Simulation summary

When FeRuNi₂Au₄ in #99 (superlattice, 1/1 stacking) is calculated with DFT-r2SCAN (remark: doubtful: the cells may be in different spin or electronic states, so their differences needn't come from the stated change), the volume is 15 Å³/atom.
When CoPt₃Al₂ in #8 is calculated with PET-OMat-S (machine-learned potential), the volume is 14 Å³/atom.
We ran DFT-PBEsol on TiNbPd₄Al₂ in #164 (superlattice, 2/2 stacking) and found that its volume is 16 Å³/atom.
When lithium niobate-type magnesium titanium trioxide is calculated with DFT-PBEsol, the volume is 10 Å³/atom. In experiments on MgTiO3 (R-3), the volume is 10.25 Å³/atom (diffraction).
We ran DFT-r2SCAN on M'-yttrium orthotantalate and found that its volume is 12 Å³/atom. Measurements on it find a volume of 12.21 Å³/atom (diffraction).
When NaLiSc₂S₄ in #156 (superlattice, 3/3 stacking) is calculated with DFT-r2SCAN, the volume is 19 Å³/atom.
We ran r2SCAN+D3(BJ) on Bi4TeSeS in R-3m (2 + 2 superlattice) and found that its volume is 31 Å³/atom.
We ran DFT-PBEsol on Sr₂In₂Sn₃ in #12 and found that its volume is 29 Å³/atom.
We ran SevenNet-0 (machine-learned potential) on TiNi₄ in #166 and found that its volume is 12 Å³/atom.
We ran DFT (LDA) on FeCo₂Ir₂ZnGa₂ in #123 (superlattice, 2/2 stacking) and found that its volume is 12 Å³/atom.
When Nb2CoIrNi8 in Pmn21 (2 + 2 superlattice) is calculated with DFT-r2SCAN, the volume is 12 Å³/atom.
When TaNb₃Co₂Ni₂ in #8 (superlattice, 2/2 stacking) is calculated with r2SCAN+rVV10, the volume is 14 Å³/atom.
We ran DFT-HSE06 on ThPbS₃ in #11 and found that its volume is 26 Å³/atom.
We ran SevenNet-l3i5 (machine-learned potential) on RuPSe in #14 and found that its volume is 17 Å³/atom.
We ran PET-MAD-S 1.6 (machine-learned potential) on Rb₂Sn₂AsBi in #156 and found that its volume is 37 Å³/atom.
We ran SevenNet-l3i5 (machine-learned potential) on SrAuP in #119 and found that its volume is 24 Å³/atom.
When Au2Zn3Cu3 in Pmmn (2 + 2 superlattice) is calculated with BEEF-vdW, the volume is 15 Å³/atom.
When zinc-blende cadmium(II) selenide in #216 is calculated with DFT (LDA), the volume is 27 Å³/atom. As measured, CdSe (P63mc) has a volume of 28.05 Å³/atom (diffraction).
We ran rigid-ion Morse (force field) on B1 strontium monoxide and found that its volume is 17 Å³/atom. Experiment gives SrO (Fm-3m) a volume of 17.18 Å³/atom (diffraction).
We ran r2SCAN+D3(BJ) on VWIr₄ in #10 (superlattice, 1/1 stacking) and found that its volume is 14 Å³/atom.
We ran SevenNet-l3i5 (machine-learned potential) on CsRbC2N2 in Pm (1 + 1 superlattice) and found that its volume is 24 Å³/atom.
We ran DFT-r2SCAN on Zr₂CuAs₂ in #194 and found that its volume is 18 Å³/atom.
When FeCoNi₂ in #25 is calculated with PET-OMat-S (machine-learned potential), the volume is 11 Å³/atom.
When Ta2Pd5Ir5 in P2/c (2 + 2 superlattice) is calculated with DFT-HSE06, the volume is 15 Å³/atom.
When Sc₂BiSb in #156 (superlattice, 4/4 stacking) is calculated with MACE-MPA-0 (machine-learned potential), the volume is 27 Å³/atom.
We ran DFT-r2SCAN on PdAg₂Au₂ in #59 (superlattice, 2/2 stacking) and found that its volume is 17 Å³/atom.
When CaF2-type platinum dialuminide is calculated with DFT-r2SCAN, the volume is 17 Å³/atom. Measurements on it find a volume of 17.20 Å³/atom (diffraction).
We ran DFT-PBEsol on HfIr in #123 and found that its volume is 17 Å³/atom.
When Au₂InSn in #187 (superlattice, 3/3 stacking) is calculated with DFT-PBEsol, the volume is 22 Å³/atom.
We ran EAM (force field) on TaTiCo₂ in #123 (superlattice, 1/1 stacking) and found that its volume is 14 Å³/atom.
When wolframite-type indium orthovanadate in #13 is calculated with DFT-HSE06, the volume is 11 Å³/atom. Measurements on InVO4 (Cmcm) find a volume of 13.53 Å³/atom (diffraction).
We ran SCAN+rVV10 on ZrNbC in #164 (superlattice, 4/4 stacking) and found that its volume is 15 Å³/atom.